First-principles data

* tin lead silicide Sn3Pb3Si2 [P3m1, trigonal]: GGA-PBEsol volume 32.7 Å3/atom
* α-quartz SiO2 [P3221], +1.2% uniaxial strain along [0001]: GGA-PBEsol lowest zone-center optical phonon frequency (negative if imaginary) 119.0 1/cm, orientationally averaged electronic relative permittivity ε_r,∞ 2.470 [observed: unstrained SiO2 (α-quartz, P3121): electronic permittivity 2.4]
* ZnSiO3 [Imm2]: GGA-PBEsol volume 8.8 Å3/atom [observed: ZnSiO3 (C2/c): volume 11.05 Å³/atom (diffraction)]
* intermetallic LiRhIn2 [Fm-3m, cubic]: PET-MAD-S 1.6 (machine-learned potential) G_Hill 39.16 GPa, Hill-averaged Young's modulus 103.3 GPa, stiffness matrix element C11 116.3 GPa, stiffness matrix element C12 85.12 GPa, stiffness matrix element C44 71.28 GPa, isotropic Poisson ratio (VRH) 0.320
* CaGa2SnO6 [R-3], at 3 GPa: r²SCAN calculated minimum direct band gap 4.180 eV
* Tl2BrCl [P4/mmm]: GW (G0W0 from LDA) calculated band gap 2.85 eV
* VTiSiN [R3m, rhombohedral], under 1.5 GPa: PET-MAD-S 1.6 (machine-learned potential) volume 11.7 Å3/atom
* gallium phosphide [R-3m, rhombohedral], +2% biaxial strain parallel to (11-20): GGA-PBEsol (remark: doubtful) orientationally averaged electronic relative permittivity ε_r,∞ 13.07, orientationally averaged refractive index in the long-wavelength limit 3.615 [observed: unstrained GaP (cubic, F-43m): electronic permittivity 9; unstrained GaP (zincblende, F-43m): refractive index 3.32 (at 299792 nm, at 1 THz)]
* ordered Sb2S1.5Se1.5 [Pm, monoclinic], +0.5% axial strain in the [010] direction: DFT-LDA effective mass of electrons 0.38 m₀
* WMo3S5Se3 [Pm, monoclinic], +2% axial strain in the [010] direction: HSE06@PBE calculated band gap 1.21 eV
* GeSnSe4, sheet: HSE calculated minimum direct band gap 1.013 eV
* RbKAs2F12 [P-1, triclinic]: GGA-PBEsol volume 15.2 Å3/atom
* lutetium yttrium aluminum oxide LuYAl2O6 [Pmma, orthorhombic], ordering with Pmma symmetry, 33% of pairs unlike: HSE calculated band gap 6.18 eV
* ZrS2, sheet, +0.75% uniaxial strain along a shortest lattice vector: WC ionization energy 6.38 eV
* cubic Laves phase ZrW2: GGA-PBEsol electronic density of states near the Fermi level (within about 0.2 eV) 0.464 states/eV per atom
* intermetallic AgAl4 [P-6m2, hexagonal]: EAM (force field) (remark: doubtful: it relaxed to a cell whose proportions differ from the given one's by over 8%) volume 16.9 Å3/atom
* zincblende Sn0.5Si0.5, -3% biaxial strain parallel to (111): PBE+D3 volume 26.6 Å3/atom
* intermetallic Ti2VPtAl4 [Pmmm, orthorhombic], under 4 GPa: GGA-PBE calculated band gap 0.00 eV
* RbBr2Cl [P4/mmm, tetragonal]: GW (G0W0 from LDA) calculated band gap 3.70 eV
* gallium cadmium indium oxide GaCdInO4 [R3m, rhombohedral], under 7.5 GPa: GGA-PBEsol (remark: doubtful) hole conductivity effective mass (directional harmonic mean) 1.083 m₀
* intermetallic MoRu3 [P63/mmc, hexagonal], +3% biaxial strain parallel to (0001): r2SCAN+D3(BJ) volume 14.4 Å3/atom
* Sr4HgCdGe2 [R-3m], -2% biaxial strain in the (11-20) plane: GGA-PBE energy relative to the unstrained structure 5.587 meV atom⁻¹, average in-plane stress (tensile positive) -1.506 GPa
* BaHg2Si2Se7 [Pc, monoclinic]: PET-MAD-S 1.6 (machine-learned potential) lowest zone-center optical phonon frequency (negative if imaginary) 14.74 1/cm
* CsSrBr3 [P1], at 1 GPa: GGA-PBE effective mass of electrons 0.36 m₀